Simulation summary

According to r2SCAN meta-GGA, Mo₃CrN₄ (R-3m) has a volume per atom of 9.8 Å³ per atom.
At the DFT (PBEsol) level, Li₃MgMo₂Pd₁₈ (I4mm) shows a volume per atom of 14.4 Å³ per atom.
According to PET-OMat-S (machine-learned potential), Ba₂Ir₃Pt (R-3m) has a volume per atom of 21.1 Å³ per atom.
At the DFT (PBEsol) level, IrCo2AgAl4 (C2) shows a volume per atom of 12.9 Å³ per atom.
According to r2SCAN meta-GGA, TiWCo₆ (Fm-3m) has a volume per atom of 11.2 Å³ per atom.
At the rev-vdW-DF2 level, GeSbSe (C2/m) shows a volume per atom of 28.1 Å³ per atom.
At the TM level, Al₄NPAs₂ (P3m1) (pressure: 2 GPa) shows a volume per atom of 18.3 Å³ per atom.
At the rVV10 level, ZrNbS₄ (P2/m) shows a volume per atom of 21.3 Å³ per atom.
At the DFT (PBEsol) level, Cd₅MgS₅Se (Cm) shows a volume per atom of 25.0 Å³ per atom.
At the DFT (PBEsol) level, TiPo (P6₃/mmc) shows a volume per atom of 22.8 Å³ per atom. As measured, it has a volume of 22.66 Å³/atom (diffraction).
At the DFT (PBEsol) level, CoPd (Pm-3m) shows a volume per atom of 12.9 Å³ per atom.
At the MS-PBEl level, La6BiSe8 (Fm-3m) shows a volume per atom of 30.1 Å³ per atom.
At the TM level, Al₂Ti₂O₇ (C2/c) (pressure: 6 GPa) shows a volume per atom of 11.1 Å³ per atom.
At the r2SCAN meta-GGA level, CoPt₂AgAl₄ (Pmmm) shows a volume per atom of 14.1 Å³ per atom.
According to r2SCAN meta-GGA, RuYF₆ (R-3m) has a volume per atom of 11.6 Å³ per atom.
According to r2SCAN meta-GGA, SrCaIrRh₃ (R3m) (under biaxial strain of +3% in the (11-20) plane) has a volume per atom of 19.0 Å³ per atom.
At the r2SCAN meta-GGA level, NiPt (Pmma) (pressure: 6 GPa) shows a volume per atom of 12.9 Å³ per atom.
According to DFT (PBEsol), cubic perovskite KYbF₃ has a volume per atom of 16.1 Å³ per atom.
According to optPBE-vdW, LiGe₂P₃ (Cc) has a volume per atom of 21.0 Å³ per atom.
At the MACE-MPA-0 (machine-learned potential) level, Ni4Ag5Cu (P4/mmm) shows a volume per atom of 14.5 Å³ per atom.
At the DFT (PBEsol) level, Sc₂CoRh₃Sn₂ (Fmmm) shows a volume per atom of 15.8 Å³ per atom.
According to DFT-LDA, C15 ScCo₂ (remark: doubtful) has a volume per atom of 12.3 Å³ per atom. Measurements on it find a volume of 13.63 Å³/atom (diffraction).
At the MACE-MPA-0 (machine-learned potential) level, ordered Cd₀.₁₂₅Hg₀.₈₇₅S₀.₇₅Se₀.₂₅ (P3m1) shows a volume per atom of 28.0 Å³ per atom.
At the DFT (PBEsol) level, ordered MgSe₀.₁₂₅Te₀.₈₇₅ (Fmm2) shows a volume per atom of 32.3 Å³ per atom.
At the DFT (PBEsol) level, CuAu₃Ag₂In₄Sn₂ (C2) shows a volume per atom of 21.9 Å³ per atom.
According to SevenNet-l3i5 (machine-learned potential), KZnN3O6 (R3) has a volume per atom of 13.1 Å³ per atom.
According to EAM (force field), sigma-Ta₂Al has a volume per atom of 18.1 Å³ per atom.
According to rev-vdW-DF2, W₃ZrS₇Te (P3m1) (pressure: 2 GPa) has a volume per atom of 19.0 Å³ per atom.
According to r2SCAN meta-GGA, AgBC₄N₄ (silver tetracyanoborate) (P-43m) (under biaxial strain of -1.6% in the (001) plane) has a volume per atom of 18.8 Å³ per atom.
At the DFT (PBEsol) level, Ca4SnTe5 (I4/mmm) shows a volume per atom of 31.3 Å³ per atom.
According to r2SCAN meta-GGA, NbCr₅ (Cmmm) has a volume per atom of 12.4 Å³ per atom.
At the DFT (PBEsol) level, Ba₃Sc₂Bi₄ (C2/m) (under biaxial strain of -1.5% in the (100) plane) shows a volume per atom of 36.8 Å³ per atom.